Crystal  Space group  System  Theory  Result  experimental value
Ag₃In₂O₁₂P₃  C2/c, no. 15  -  r2SCAN+rVV10  volume 12.1 Å³ per atom  -
Zr4Mn3Fe3Pd2  P-6m2  -  r²SCAN  shear modulus 66 GPa; Young's modulus 168 GPa  -
hafnium thallium carbide Hf₆Tl₃C₄  P6̄m2, no. 187  -  r²SCAN  bulk modulus 141 GPa  -
magnesium niobium oxide Mg₄Nb₂O₉  P3̄c1, no. 165  -  r²SCAN  density 4.39 g/cm³; energy above competing phases -16 meV/atom; cohesive energy 6.02 eV/atom  -
calcium zinc oxide CaZn₃O₄  Pmn2₁, no. 31  -  the study of doping limits (r2SCAN, against HSE06's band edges)  p-type doping limit above the valence-band top 0.37 eV; n-type doping limit below the conduction-band bottom -1.08 eV  -
CdGeIn₂N₄  I4̄2m, no. 121  -  r2SCAN+rVV10  magnetic moment 0.00 μB per atom  -
Li3Zn2SbO6  C2/m  -  r²SCAN  shear modulus 60 GPa; Young's modulus 154 GPa  -
Fe4Ga2B  I4/mcm  -  r²SCAN  mean surface energy of the equilibrium shape 1.79 J/m²; share of the equilibrium shape on its main form of face 37 %; flatness of the equilibrium shape 1; elongation of the equilibrium shape 1.16; sphericity of the equilibrium shape 0.94; formation energy of a 5 nm particle 0.018 eV per atom  -
LaTiN2  Pmmn  -  r²SCAN  magnetic moment 0.00 μB per atom  -
barium palladium tin selenide BaPdSnSe₄  I4/mcm, no. 140  (100) face  r²SCAN  surface energy 0.23 J/m²  -
GaGe₈LiS₁₂Se₁₆Zn₁₀ (101̄)  C2, no. 5  -  r2SCAN+rVV10  surface energy 0.54 J/m²  -
barium nickel phosphide BaNi₂P₄  Fddd, no. 70  -  r²SCAN  bulk modulus 103 GPa  -
B₇CMn₂Y₂  Pmc2₁, no. 26  -  r²SCAN  formation energy -0.56 eV per atom  -
calcium tungsten hydride Ca₂WH₆  R3̄m, no. 166  -  r²SCAN  volume 11.4 Å³ per atom  -
ScAlO3  R3c  -  LDA  volume 9.4 Å³ per atom  ScAlO3 (Pnma): volume = 9.30 Å³/atom (diffraction)
Th-Au-Pb compound Th₃Au₃Pb₄  I4̄3d, no. 220  -  r²SCAN  magnetic moment 0.00 μB per atom  -